Compound	Symmetry	Case	experiment	Functional	Remark	Formation energy per atom [eV atom⁻¹]
Zr2Ti3Si4	P21/c	-	-	PET-OMAD-S (machine-learned potential)	-	-1.0
CaScPd2As2	P-3m1	-	-	GGA-PBEsol	-	-1.0
PtAgCu2	Pmm2	-	-	SevenNet-0 (machine-learned potential)	-	0.0
CuPd4Se	C2/m	-	-	MACE-MPA-0 (machine-learned potential)	-	-0.1
B3N2P	Fmm2	-	-	rev-vdW-DF2	-	-0.6
CuCoSnS4	Imma	-	-	r2SCAN+rVV10	-	-0.6
TiVO4	Pmn21	-	-	TM	doubtful: it includes the strain energy of another functional's geometry	-2.7
ordered Mg0.25Cd0.5Hg0.25Te	P3m1	ordered, space group P3m1, 30% unlike pairs	-	SevenNet-0 (machine-learned potential)	-	-0.5
Au6InSb	Pmm2	-	-	PET-MAD-S 1.6 (machine-learned potential)	doubtful: it relaxed to a cell whose proportions differ from the given one's by over 8%	0.0
Cr2MoSe4Te2	P3m1	-	-	BEEF-vdW	not the ground state; doubtful	-0.3
EuNi4Sb2	P42/mnm	-	-	HSE06	doubtful: it includes the strain energy of another functional's geometry	-0.3
C17H15AsO4	P1	-	-	rVV10	doubtful: the cell isn't fully relaxed	-0.2
GdTaO4	P2/c	-	-	HSE06	doubtful: it includes the strain energy of another functional's geometry	-3.4
Fe2Ir5Si	Pbam	-	-	GGA-PBEsol	not the ground state	-0.2
PbMg2ZnTe4	Pmm2	-	-	r²SCAN	-	-0.7
MgZn4Se2Te3	R3m	-	-	r²SCAN	-	-0.7
Pd2FeCo	Imm2	-	-	RPA@PBEsol	doubtful: it includes the strain energy of another functional's geometry	-0.1
CoCuInSb	P2/m	-	-	mBEEF	doubtful: it includes the strain energy of another functional's geometry	0.0
EuMgBi2	I4/mmm	-	-	GGA-PBEsol	-	-0.6
Hg7S2Te5	R3m	-	-	HSE06	doubtful: it includes the strain energy of another functional's geometry	-0.2
ZnTiCl6	Fm-3m	-	-	vdW-DF	-	-1.4
CsK2AsO4	I-42m	-	-	GGA-PBEsol	-	-1.7
Zr3PtS8	P-3m1	-	-	LDA	doubtful: it includes the strain energy of another functional's geometry	-1.4
Rb4NaInLi2Te4	I-42m	-	-	optB86b-vdW	doubtful: it includes the strain energy of another functional's geometry	-0.9
Th2NAsO	Cm	-	-	r²SCAN	-	-2.5
FeCu	P4/mmm	-	FeCu (alloy, Fm-3m): formation enthalpy = 25.99 kJ/mol (DSC heat of decomposition into Fe and Cu)	HSE06	doubtful: it includes the strain energy of another functional's geometry	0.1
UGeTe	I4/mmm	-	-	LDA	-	-0.4
ordered CdAs0.75P1.25	P1	-	-	LDA	doubtful: it includes the strain energy of another functional's geometry	0.0
Ca2ScFe3O8	Cm	-	-	GGA-PBEsol	doubtful	-2.2
MgInF5	C2/c	-	-	LDA	doubtful: it includes the strain energy of another functional's geometry	-3.2
Mn8Sn	I4/mmm	-	-	r²SCAN	-	0.5
Ni11Si5	Pm-3m	-	-	r2SCAN+rVV10	-	-0.4